Computed values

## indium aluminum antimonide (InAlSb2) (P3m1)
rSCAN results
cell volume per atom: 32.3 A^3/atom

## tantalum niobium nitride (TaNb4N5) (C2/m), at 15 GPa
MACE-MPA-0 (machine-learned potential) results
cell volume per atom: 10.6 A^3/atom

## CsCo3F10 (Pma2)
PBE+U results
formation energy: -2.29 eV/atom

## mercury zinc sulfide (HgZnS2) (P3m1), lattice fixed to that of CdZnS2
DFT (PBE) results
mean nearest-neighbour distance: 2.401 Å
average distance from the Hg site to its 4 nearest neighbors: 2.543 Å

## Cu2O (Pn-3m), +1.2% biaxial strain in the (111) plane
DFT (PBE) results
cell volume per atom: 13.4 A^3/atom
expt.: unstrained Cu2O (Pn-3m): volume = 12.97 Å³/atom (diffraction)

## hafnium niobium nitride (Hf4NbN5) (I4/mmm)
optB88-vdW results
remark: doubtful: it includes the strain energy of another functional's geometry
formation energy: -1.79 eV/atom

## silver iodide (Ag2I3) (R-3c), at 8 GPa
DFT (PBE) results
electronic density of states near the Fermi level (within about 0.2 eV): 0.796 states/eV per atom

## BiSbSe2Te, sheet
PBE+D3(BJ) results
electron affinity (EA): 4.81 eV

## TiMoS4 (P-6m2)
GFN1-xTB (tight binding) results
remark: doubtful: it relaxed to a cell whose proportions differ from the given one's by over 8%
bulk modulus K: 55 GPa

## barium strontium chloride (BaSrCl4) (P4/mmm)
DFT-LDA results
remark: doubtful
directionally averaged hole effective mass (harmonic mean): 0.957 m0

## coesite (SiO2) (C2/c), -3% biaxial strain in the (001) plane
non-SCC DFTB (tight binding) results
cell volume per atom: 10.6 A^3/atom
expt.: unstrained SiO2 (C2/c): volume = 11.39 Å³/atom (diffraction)

## vanadium cobalt germanide (VCo2Ge) (Fm-3m), at 8 GPa
r2SCAN meta-GGA results
net magnetization: 0.75 Bohr magnetons per atom